Relaxed structures from a DFT study of GaSb (F-43m) with Cd on 6.25% of the Ga sites (1.1×10²¹ cm⁻³); periodic array of neutral dopants, at the undoped r2SCAN+rVV10 lattice

They can include metastable forms, forms that only their symmetry keeps from distorting, and reference structures, such as a clean host or a free molecule. Many lattices were held, and may come from another functional.

A doped cell (CdGa15Sb16), relaxed in r2SCAN on the undoped crystal's lattice:
{"group": "I-43m", "cell": {"a": 12.209}, "sites": [["Cd", "2a", 0, 0, 0], ["Ga", "6b", 0, 0, 0.5], ["Ga", "24g", 0.0019, 0.2513, 0.2513], ["Sb", "8c", 0.1293, 0.1293, 0.1293], ["Sb", "24g", 0.1237, 0.1237, 0.6259]]}
